Calculated properties

Within PBEsol, orthorhombic AlGa2NiRu2Ti3 [No. 38] is found to have a theoretical band gap of 0.0 eV.

monoclinic FeKSe2 [No. 15] was studied in HSE06 (remark: doubtful: the k-points may have missed a band edge, or a crossing of bands), where its theoretical band gap equals 2.0 eV.

M-carbon (C) was studied in HSE06, where its theoretical band gap equals 5.0 eV. As measured, C (diamond, Fd-3m) has a band gap of 5.4 eV (0 K).

trigonal yttrium(III) selenide [No. 164] (sheared by +2.25% between the [1-100] and [0001] axes) was studied in HISS, where its theoretical band gap equals 2.1 eV.

Within LAK, tetragonal Au2KO4P [No. 121] is found to have a theoretical band gap of 0.0 eV.

Within PBEsol+DMFT, trigonal AuPdS4V2 [No. 162] is found to have a theoretical band gap of 0.0 eV.

Within SCAN0, rhombohedral LaGaO3 [R-3c] is found to have a theoretical band gap of 6.7 eV. Measurements on LaGaO3 (Pnma) find a band gap of 4.4 eV.

orthorhombic zirconium trisulfide [No. 63] (uniaxial strain ∥ [001]: +1.5%) was studied in HSE06+D3, where its theoretical band gap equals 2.0 eV. Experimentally, unstrained ZrS3 (P21/m) has a band gap of 1.91 eV.

tetragonal Cu3Pd5 [No. 107] (in the Ag5Cu3 lattice) was studied in PBEsol, where its theoretical band gap equals 0.0 eV.

Within LDA, rock salt indium nitride [No. 225] is found to have a theoretical band gap of 0.0 eV. Experiment gives InN (phase not stated) a band gap of 0.7 eV (typical value).

Within PBEsol, ZrGe5N8 [I-4] is found to have a theoretical band gap of 1.4 eV.

Within TPSS, cubic C3Y4 [No. 220] (under 1.5 GPa pressure) is found to have a theoretical band gap of 0.5 eV.

Within HSE06, trigonal Cd2MgS6Zn3 [No. 156] (biaxially strained by -1% in the (11-20) plane) is found to have a theoretical band gap of 2.6 eV.

tetragonal PdPt5V4 [No. 123] was studied in PBEsol, where its theoretical band gap equals 0.0 eV.

Within GW (G0W0 from r²SCAN), rhombohedral Ag2Cl6Ti [No. 148] is found to have a theoretical band gap of 3.1 eV.

cubic ordered Ta0.25Nb0.75B [No. 221] (uniaxial strain ∥ [110]: -0.8%) was studied in LDA, where its theoretical band gap equals 0.0 eV.